DFT results

PET-OMat-S (machine-learned potential) gives Pt3Pd (space group Pm-3m) (on the lattice of Pt3Ag) (remark: without LO-TO splitting) a highest Γ-point phonon frequency of 180 1/cm. rVV10 predicts that TaNbGe (space group No. 107) has an average volume per atom of 18 Å³ per atom. r²SCAN predicts that PbSe₂ (lead diselenide) (space group No. 140) (+1.5% uniaxial strain along [100]) has a lattice constant c of 7.794 angstrom, a crystal density of 7.391 g/cm³, a mean nearest-neighbour distance of 2.646 angstrom, a minimum first-shell distance around Se of 2.378 angstrom, a maximum first-shell Se–neighbour separation r_max of 2.378 angstrom and a ⟨ε_⊥⟩ of -0.621 %. Measurements on unstrained PbSe2 (I4/mcm) find a = 6.427, c = 7.703 Å (powder X-ray diffraction). N12 gives IrPtAl₂ (space group No. 65) a ΔH_f of -0.9 eV/atom.